Calculated properties

| crystal | symmetry | case | method | remark | result | expt. |
|---|---|---|---|---|---|---|
| cubic Nd3Au3Bi4 | I-43d | - | HSE06 | 4f levels left out | theoretical bandgap 0.75 eV | - |
| hexagonal MnNb4S8 | P63/mmc | (0001) surface plane | r2SCAN | - | work function Φ 4.46 eV | - |
| cubic ordered Ta0.5Nb0.5Tc | Fm-3m | (2 1 1) surface plane | r2SCAN | - | work function Φ 3.85 eV | - |
| tetragonal PbSn4Te5 | I4/mmm | (0 0 1) surface plane | the study of adsorption in HSE06+D4 (starting from r2SCAN+rVV10's structures) | - | HSE06+D4 adsorption energy of oxygen 1.90 eV; HSE06+D4 adsorption energy of sulfur 0.67 eV; HSE06+D4 adsorption energy difference (O minus S) 1.23 eV | - |
| rhombohedral AlS | R3m | - | r2SCAN | - | theoretical bandgap 1.96 eV | - |
| cubic Sc3TaN4 | Pm-3m | Va_N^×, N-rich | r2SCAN | - | defect formation enthalpy ΔH_f 3.93 eV | - |
| orthorhombic Fe3Ir5 | Cmmm | - | r2SCAN | - | cell volume per atom 13.6 Å^3/atom | - |
| rhombohedral Li2TiBr6 | R-3 | - | HSE06+D3 | - | theoretical min. direct gap 2.60 eV; theoretical E_gap with SO coupling 2.40 eV; crystallographic density D_x 4.18 g/cm^3; energy relative to competing phases -6 meV/atom | - |
| monoclinic Sb2AsS2 | C2/m | - | G0W0 with spin-orbit coupling | - | theoretical bandgap 0.62 eV | - |
| orthorhombic ordered Mg0.5Zn0.5O | Pna21 | (3 2 0) surface plane | r2SCAN+rVV10 | - | specific surface energy 1.52 J m⁻² | - |
| monoclinic Ca4GeN4 | P21/c | - | r2SCAN | - | cell volume per atom 15.4 Å^3/atom | - |
| InGeTe3 | P-31m | (10-10) surface, atoms: as cut | r2SCAN+rVV10 | - | ionisation potential from a semi-local functional 4.97 eV; depth of the conduction band minimum below the vacuum level in semilocal DFT 4.24 eV | - |
| triclinic La5Mn5O16 | P1 | - | HSE06 | - | theoretical bandgap 0.00 eV | - |
| stannite Cu2CdSiTe4 | I-42m | - | HSE06 | - | magnetic moment per atom 0.00 μB/atom | - |
| PbGeSe2 | Pmc21 | (001) surface | r2SCAN+rVV10 | - | specific surface energy 0.55 J m⁻² | - |
| tetragonal Ca3UN4 | I4/mmm | (1 0 0) surface plane | r2SCAN | - | ionization energy 3.06 eV | - |
| tetragonal Pd8Ge | I4/mmm | - | r2SCAN | - | heat of formation -0.17 eV atom⁻¹ | - |
| tetragonal Sr8Pd23HfO32 | I-4m2 | - | r2SCAN | - | cell volume per atom 12.6 Å^3/atom | - |
| CaCl2-type CaBr2 | Pnnm | - | r2SCAN+rVV10 | - | magnetic moment per atom 0.00 μB/atom | - |
| Ba3P4 | Fdd2 | - | r2SCAN | - | magnetic moment per atom 0.00 μB/atom | - |
| tetragonal ordered CdTe0.2Se0.8 | I-4m2 | - | HSE06 | - | theoretical bandgap 1.34 eV | CdTe0.2Se0.8 (alloy, P63mc): band gap = 1.56 eV (film, optical absorption) |
| orthorhombic K2ZnS2 | Ibam | - | r2SCAN | - | crystallographic density D_x 2.64 g/cm^3; energy relative to competing phases -48 meV/atom; cohesive energy of the solid 3.09 eV atom⁻¹ | - |
| monoclinic ordered AgInTe1.5S0.5 | C2 | - | r2SCAN | - | G 14 GPa; Young's modulus of elasticity 39 GPa | - |
| TaCo4Ni15 | P4/mmm | - | r2SCAN | - | G 92 GPa; Young's modulus of elasticity 242 GPa | - |